Calculated properties

orthorhombic Mn2Al3Ga3 in C222 (under biaxial strain of -2.4% in the (001) plane) was studied in hybrid DFT (HSE06), where its calculated electronic band gap equals 0.0 eV.
Within SOGGA11, Co2NiIr2Al5 in P-1 (C2/m order) (remark: doubtful: it includes the strain energy of another functional's geometry) is found to have an energy difference ΔE with respect to the Cm ordered configuration of 3.704 meV per atom.
Within DFT (PBEsol), rhombohedral Fe12Si5 in R32 is found to have an average volume per atom of 11 Å³ per atom.
Within optPBE-vdW, rhombohedral NiZn2Cu4 in R3m (in the NiAg2Cu4 lattice) is found to have an electronic DOS in a window of about ±0.2 eV centered on the Fermi energy of 0.459 states/eV per atom.
orthorhombic CdSnSb2 in Amm2 was studied in hybrid DFT (HSE06), where its calculated electronic band gap equals 0.0 eV.
hexagonal Mn3Ge in P63/mmc ([1-100] axis strained by +2.4%, remaining dimensions unchanged) was studied in SevenNet-0 (machine-learned potential), where its strain energy Es equals 4.227 meV per atom and its uniaxial stress σ (positive in tension) equals 4.530 GPa.
Within r2SCAN+D3(BJ), SbSeI in Pnma (+1.5% biaxial strain in the (001) plane) is found to have a unit-cell parameter a of 8.968 Å, a b of 4.201 Å, a cell length c of 10.39 Å, a D_calc of 5.559 g cm⁻³, a ⟨dNN⟩ of 2.789 Å and a minimum first-shell distance around Se of 2.614 Å. When SbSeI (Pnma) is measured, a = 8.698, b = 4.127, c = 10.412 Å (structure determination, on the paper's own axes). When unstrained SbSeI (Pnma) is measured, the density is 5.88 g/cm³ (298 K, X-ray).
Within DFT (r2SCAN), orthorhombic HfPt6Ag in Cmmm (atomic ordering with Cmmm symmetry) is found to have a D_calc of 19.04 g cm⁻³, a ⟨dNN⟩ of 2.791 Å, a unit-cell parameter a of 5.647 Å, a b of 16.91 Å and a cell length c of 7.981 Å.
Within DFT (r2SCAN), tetragonal Cu6Fe2SnS8 in P-4m2 (under biaxial strain of +3% in the (001) plane) (remark: not the ground state) is found to have an average volume per atom of 18 Å³ per atom. As measured, unstrained Cu6Fe2SnS8 (P-4m2) has a volume of 18.22 Å³/atom (diffraction).
Within PET-MAD-S 1.6 (machine-learned potential), ZrTi2VC4 in C2/m is found to have an average volume per atom of 11 Å³ per atom.
Within DD-RSH-CAM, cubic Sn3P4 in P-43m ((111)-plane biaxial strain: +1.6%, cell clamped out of plane) is found to have a calculated electronic band gap of 1.3 eV.
VCrO2 in R-3m (spins up-up-down) was studied in hybrid DFT (HSE06), where its maximum site-projected spin moment equals 3.603 Bohr magnetons.
rhombohedral Ba2AsBr in R-3m was studied in DFT (PBEsol), where its softest optical mode frequency at q = 0 (negative if unstable) equals 66.15 1/cm.
ZrAlMoN3 in I4mm was studied in DFT (r2SCAN), where its electronic DOS in a window of about ±0.2 eV centered on the Fermi energy equals 0.440 states/eV per atom.
hexagonal Te2Se in P63mc (P63mc starting geometry) was studied in DFT (r2SCAN) (remark: doubtful: it includes the strain energy of another functional's geometry), where its formation enthalpy equals 0.0 eV atom⁻¹.
UAl3 in Pm-3m was studied in PBEsol+SOC, where its electronic DOS in a window of about ±0.4 eV centered on the Fermi energy equals 1.436 states/eV per atom, its maximum site-projected spin moment equals 1.667 Bohr magnetons and its highest atom-resolved orbital moment mL in absolute value equals 1.742 Bohr magnetons.
rhombohedral SrAg3 in R-3m was studied in SOGGA, where its electronic DOS in a window of about ±0.2 eV centered on the Fermi energy equals 0.362 states/eV per atom and its average vF equals 8.470 10⁵ m/s.
Within hybrid DFT (HSE06), CuBC4N4 in P-43m is found to have an average volume per atom of 16 Å³ per atom.
Hf2SnS2Se4 in P3m1 (at 1 GPa) was studied in rev-vdW-DF2 (remark: doubtful: the gap is so narrow that the bands may be inverted), where its hole eff. mass (directional harmonic avg.) equals 0.266 mₑ.
Within hybrid DFT (HSE06), tetragonal Nb2Ge in I4/mcm is found to have a calculated electronic band gap of 0.0 eV. When Nb2Ge (phase not stated) is measured, the band gap is 0 eV (a metal, no gap).
orthorhombic N3Cl in Cmc21 (at 1 GPa) was studied in HSE06+D3, where its average volume per atom equals 17 Å³ per atom.
Ba2HfBiO6 in P-1 was studied in DFT (PBEsol), where its calculated electronic band gap equals 0.0 eV.
Within PBEsol+DMFT, trigonal CoAu2Sn2 in P3m1 is found to have a calculated electronic band gap of 0.0 eV.
Within hybrid DFT (HSE06), rhombohedral Cd2Zn3Ga3 in R32 (under biaxial strain of +3% in the (0001) plane) is found to have a calculated electronic band gap of 0.0 eV.
Within SCAN+rVV10, rhombohedral MgHg3S2Se2 in R3m is found to have a formation enthalpy of -0.5 eV atom⁻¹.
Within r2SCAN-L, cubic TaRhNi4 in F-43m is found to have an electronic DOS in a window of about ±0.2 eV centered on the Fermi energy of 1.094 states/eV per atom.
Within DFT (r2SCAN), Ag2Bi2ZrO4Se2 in I4/mmm (+1.5% biaxial strain in the (001) plane) is found to have a strong-absorption onset (α = 10 μm⁻¹) of 1.903 eV, a R at 589 nm of 34.81 %, an index of refraction at 589 nm of 3.624, an index of refraction at 193 nm of 1.876 and an absorption index k at 193 nm of 1.867.
tetragonal GaAl4As5 in I-4m2 (+2% [110] uniaxial strain) was studied in GFN1-xTB (tight binding), where its average volume per atom equals 22 Å³ per atom.
Within DFT (PBEsol), trigonal PbZnSeTe in P3m1 is found to have an average electron effective mass of 0.36 mₑ.
Ni9Al2Si in P4/mmm (at 1.5 GPa) was studied in DFT (r2SCAN), where its electronic DOS in a window of about ±0.4 eV centered on the Fermi energy equals 0.887 states/eV per atom.
orthorhombic Mg4La2PtAg in Amm2 was studied in N12, where its average volume per atom equals 24 Å³ per atom.
Within hybrid DFT (HSE06), trigonal HgZn7S6Se2 in P3m1 is found to have a calculated minimum direct energy gap of 2.042 eV and a median optical excitation energy of 7.032 eV.